Simulation summary

ordered NbTiGe0.5Si0.5 (No. 99) by MACE-MPA-0 (machine-learned potential) => cell volume per atom 15.9 Å³/atom
AuSeCl (P-1) by LDA => cell volume per atom 24.1 Å³/atom
SeOF2 (No. 11), at 3 GPa by r2SCAN+D3(BJ) => cell volume per atom 13.6 Å³/atom; vs expt.: SeOF2 (Pca21) at ambient pressure: volume = 16.44 Å³/atom (diffraction)
Mn2B (I4/mcm), -1% biaxial strain in the (100) plane by r²SCAN => cell volume per atom 8.5 Å³/atom; vs expt.: unstrained Mn2B (I4/mcm): volume = 9.29 Å³/atom (diffraction)